Simulation summary

With PET-MAD-S 1.6 (machine-learned potential), we obtain for MgO (#136) (on the lattice of ZnO) an elastic tensor component C44 of 44.68 GPa, a Poisson's ratio ν_H in the Hill approximation of 0.342, a longitudinal sound speed in the polycrystalline material of 7.932 km/s, a S-wave velocity of the polycrystalline material of 3.884 km/s and a θ_D from elastic constants of 562.6 K. In the lab, unstrained MgO (Fm-3m) shows a Poisson's ratio of 0.185 (isotropic average of measured elastic constants), a longitudinal speed of sound of 9.32 km/s (293 K) and a Debye temperature of 946 K (calorimetric, low-temperature limit). In the lab, unstrained MgO (rock salt, Fm-3m) shows a transverse speed of sound of 6.014 km/s (300 K, Hill average of single-crystal constants, ultrasonic pulse). With GGA-PBE, we obtain for Ru (Fm-3m) an elastic tensor component C44 of 241.5 GPa, a Poisson's ratio ν_H in the Hill approximation of 0.252, a longitudinal sound speed in the polycrystalline material of 6.737 km/s, a S-wave velocity of the polycrystalline material of 3.881 km/s and a θ_D from elastic constants of 534.7 K. In the lab, Ru (hcp, P63/mmc) shows a Poisson's ratio of 0.25, a longitudinal speed of sound of 6534 m/s and a transverse speed of sound of 3740 m/s. In the lab, Ru (hexagonal, P63/mmc) shows a Debye temperature of 600 K. With GFN1-xTB (tight binding), we obtain for Ga₇As₆Sb (#119) an elastic tensor component C44 of 32.95 GPa. With PET-OMAD-S (machine-learned potential), we obtain for ordered Cd₀.₅Zn₀.₅Se (#156) an elastic tensor component C44 of 16.94 GPa. Calculations on Ba (#229) with GGA-PBEsol yield an elastic tensor component C44 of 11.37 GPa and a Poisson's ratio ν_H in the Hill approximation of 0.220. In experiments on it, the C44 is 9.5 GPa (single crystal) and the Poisson's ratio is 0.28 (A2, 298 K). With MACE-MPA-0 (machine-learned potential), we obtain for GdLuO₃ (#156) an elastic tensor component C44 of 74.90 GPa, a Poisson's ratio ν_H in the Hill approximation of 0.389, a longitudinal sound speed in the polycrystalline material of 4.642 km/s, a S-wave velocity of the polycrystalline material of 1.982 km/s and a θ_D from elastic constants of 279.9 K. With PET-OMat-S (machine-learned potential), we obtain for NbTiCr₂N₂ (#99) an elastic tensor component C44 of 115.7 GPa, a Poisson's ratio ν_H in the Hill approximation of 0.264, a longitudinal sound speed in the polycrystalline material of 8.087 km/s, a S-wave velocity of the polycrystalline material of 4.577 km/s and a θ_D from elastic constants of 682.6 K. Calculations on rock-salt VC with GGA-PBE yield an elastic tensor component C44 of 195.9 GPa, a Poisson's ratio ν_H in the Hill approximation of 0.213, a longitudinal sound speed in the polycrystalline material of 10.13 km/s, a S-wave velocity of the polycrystalline material of 6.118 km/s and a θ_D from elastic constants of 969.2 K. Experimentally, VC (Fm-3m) has a Poisson's ratio of 0.22 (298 K). Calculations on ordered AlAs₀.₅Sb₀.₅ (#115) with SevenNet-0+D3(BJ) (machine-learned potential) yield an elastic tensor component C44 of 28.20 GPa, a Poisson's ratio ν_H in the Hill approximation of 0.342, a H_V (empirical estimate) of 3.332 GPa, a longitudinal sound speed in the polycrystalline material of 4.755 km/s, a S-wave velocity of the polycrystalline material of 2.330 km/s and a θ_D from elastic constants of 264.4 K. With PET-MAD-S 1.6 (machine-learned potential), we obtain for Ga₅Al₂N₇ (#166) an elastic tensor component C44 of 138.6 GPa, a Poisson's ratio ν_H in the Hill approximation of 0.237, a longitudinal sound speed in the polycrystalline material of 8.473 km/s, a S-wave velocity of the polycrystalline material of 4.975 km/s and a θ_D from elastic constants of 787.6 K. With PET-OMAD-S (machine-learned potential), we obtain for SnSi₄CGe₄ (#160) an elastic tensor component C44 of 34.84 GPa, a Poisson's ratio ν_H in the Hill approximation of 0.300, a H_V (empirical estimate) of 5.420 GPa, a longitudinal sound speed in the polycrystalline material of 5.337 km/s, a S-wave velocity of the polycrystalline material of 2.853 km/s and a θ_D from elastic constants of 349.0 K. With MACE-MPA-0 (machine-learned potential), we obtain for ordered Si₀.₅Sn₀.₅ (#186) an elastic tensor component C44 of 25.17 GPa, a Poisson's ratio ν_H in the Hill approximation of 0.322, a H_V (empirical estimate) of 4.038 GPa, a longitudinal sound speed in the polycrystalline material of 4.783 km/s, a S-wave velocity of the polycrystalline material of 2.451 km/s and a θ_D from elastic constants of 271.2 K. With MACE-MPA-0 (machine-learned potential), we obtain for W₂MoN₃ (#155) (R32 order with 58% unlike pairs) an elastic tensor component C44 of 199.7 GPa, a frequency of the highest optical mode at Γ in the computed cell of 587.6 1/cm and an energy measured from that of the R32 ordering with an unlike-pair fraction of 67% of -0.561 meV/atom. With EAM (force field), we obtain for PtCoNi₂ (#160) an elastic tensor component C44 of 57.23 GPa, a Poisson's ratio ν_H in the Hill approximation of 0.348, a longitudinal sound speed in the polycrystalline material of 4.488 km/s, a S-wave velocity of the polycrystalline material of 2.169 km/s and a θ_D from elastic constants of 317.8 K. Calculations on Mg₂PBr (#160) with PET-OMat-S+D3(BJ) (machine-learned potential) yield an elastic tensor component C44 of 7.78 GPa and a Poisson's ratio ν_H in the Hill approximation of 0.350. Calculations on SnGe3Si12 (R3m) with PET-MAD-S 1.6 (machine-learned potential) yield an elastic tensor component C44 of 43.29 GPa, a Poisson's ratio ν_H in the Hill approximation of 0.246, a H_V (empirical estimate) of 7.337 GPa, a longitudinal sound speed in the polycrystalline material of 6.654 km/s, a S-wave velocity of the polycrystalline material of 3.860 km/s and a θ_D from elastic constants of 459.1 K. With SevenNet-l3i5 (machine-learned potential), we obtain for ordered Mg₀.₅Zn₀.₅O (#156) an elastic tensor component C44 of 42.39 GPa, a Poisson's ratio ν_H in the Hill approximation of 0.341, a longitudinal sound speed in the polycrystalline material of 6.574 km/s, a S-wave velocity of the polycrystalline material of 3.231 km/s and a θ_D from elastic constants of 467.6 K. Calculations on Sc₂InHf₂N₅ (#166) with MACE-MPA-0 (machine-learned potential) yield an elastic tensor component C44 of 22.00 GPa and a Poisson's ratio ν_H in the Hill approximation of 0.311. Calculations on beta-AgMg (on the lattice of AgCd) with GGA-PBE yield an elastic tensor component C44 of 42.41 GPa. As measured, unstrained AgMg (Pm-3m) has a C44 of 47.55 GPa (single crystal, 300 K, ultrasonic pulse-echo). With SevenNet-l3i5 (machine-learned potential), we obtain for HfVNiSi₂ (#119) an elastic tensor component C44 of 69.13 GPa and a Poisson's ratio ν_H in the Hill approximation of 0.357. With GFN1-xTB (tight binding), we obtain for SiC (R-3m) an elastic tensor component C44 of 102.5 GPa, a Poisson's ratio ν_H in the Hill approximation of 0.238, a longitudinal sound speed in the polycrystalline material of 11.28 km/s, a S-wave velocity of the polycrystalline material of 6.612 km/s and a θ_D from elastic constants of 962.7 K. Experimentally, SiC (3-layer polytype, F-43m) has a Debye temperature of 1110 K (calorimetric, T→0 limit from published cryogenic heat capacities). Experimentally, SiC (P63mc) has a Poisson's ratio of 0.17 (ceramic, X-ray elastic constant from (2.0.15) plane, sintered, textured, X-ray diffraction under bending). Experimentally, SiC (phase not stated) has a longitudinal speed of sound of 12099 m/s (ceramic) and a transverse speed of sound of 7600 m/s (ceramic, 1.8% porosity). Calculations on MgGeN₂ (#156) with PET-OMAD-S (machine-learned potential) yield an elastic tensor component C44 of 48.57 GPa. With MACE-MPA-0 (machine-learned potential), we obtain for CrNbN2 (P4/mmm) an elastic tensor component C44 of 22.83 GPa. With PET-OMat-S (machine-learned potential), we obtain for HfVO4 (I41md) an elastic tensor component C44 of 106.1 GPa, a Poisson's ratio ν_H in the Hill approximation of 0.298, a longitudinal sound speed in the polycrystalline material of 6.952 km/s, a S-wave velocity of the polycrystalline material of 3.729 km/s and a θ_D from elastic constants of 548.9 K. With rev-vdW-DF2, we obtain for GeSSe (P3m1) an elastic tensor component C44 of 9.85 GPa. Calculations on ordered Ge₀.₅Sn₂.₅N₄ (#82) with PET-MAD-S 1.6 (machine-learned potential) yield an elastic tensor component C44 of 82.37 GPa, a Poisson's ratio ν_H in the Hill approximation of 0.305 and a H_V (empirical estimate) of 7.614 GPa. Calculations on WGe (#187) with PET-OMat-S (machine-learned potential) yield an elastic tensor component C44 of 163.9 GPa, a Poisson's ratio ν_H in the Hill approximation of 0.332, a longitudinal sound speed in the polycrystalline material of 4.821 km/s, a S-wave velocity of the polycrystalline material of 2.419 km/s and a θ_D from elastic constants of 321.0 K. Calculations on Hf₂PtNiGe₂ (#115) with SevenNet-l3i5+D3(BJ) (machine-learned potential) yield an elastic tensor component C44 of 51.03 GPa, a Poisson's ratio ν_H in the Hill approximation of 0.371, a longitudinal sound speed in the polycrystalline material of 4.392 km/s, a S-wave velocity of the polycrystalline material of 1.988 km/s and a θ_D from elastic constants of 255.7 K. With GFN1-xTB (tight binding), we obtain for Sn (#194) an elastic tensor component C44 of 17.20 GPa, a Poisson's ratio ν_H in the Hill approximation of 0.354, a H_V (empirical estimate) of 2.849 GPa, a longitudinal sound speed in the polycrystalline material of 3.819 km/s, a S-wave velocity of the polycrystalline material of 1.816 km/s and a θ_D from elastic constants of 186.9 K. In experiments on Sn (I41/amd), the Poisson's ratio is 0.33 (293 K, annealed), the Knoop hardness is 6.8 kgf/mm², or 0.0667 GPa (10 g load, mechanically polished), the longitudinal speed of sound is 3.3 km/s (isotropic), the transverse speed of sound is 1.67 km/s (298 K) and the Debye temperature is 200 K (low-temperature value). Calculations on face-centered cubic Cu with r²SCAN yield an elastic tensor component C44 of 90.09 GPa. When it is measured, the C44 is 75 GPa (single crystal, 300 K). Calculations on Ti (#191) with PET-OMat-S (machine-learned potential) yield an elastic tensor component C44 of 49.07 GPa, a Poisson's ratio ν_H in the Hill approximation of 0.252, a longitudinal sound speed in the polycrystalline material of 6.401 km/s, a S-wave velocity of the polycrystalline material of 3.685 km/s and a θ_D from elastic constants of 472.4 K. In experiments on it, the C44 is 70.5 GPa (300 K, measured polycrystal stiffness). In experiments on Ti (P63/mmc), the Poisson's ratio is 0.32 (polycrystal, 295 K), the longitudinal speed of sound is 6070 m/s (298 K) and the transverse speed of sound is 3.19 km/s. In experiments on Ti (phase not stated), the Debye temperature is 420 K (mostly from low-temperature calorimetry). Calculations on epsilon-ZrH₂ with PET-OMat-S (machine-learned potential) yield an elastic tensor component C44 of 22.85 GPa, a Poisson's ratio ν_H in the Hill approximation of 0.414, a longitudinal sound speed in the polycrystalline material of 5.382 km/s, a S-wave velocity of the polycrystalline material of 2.059 km/s and a θ_D from elastic constants of 332.5 K.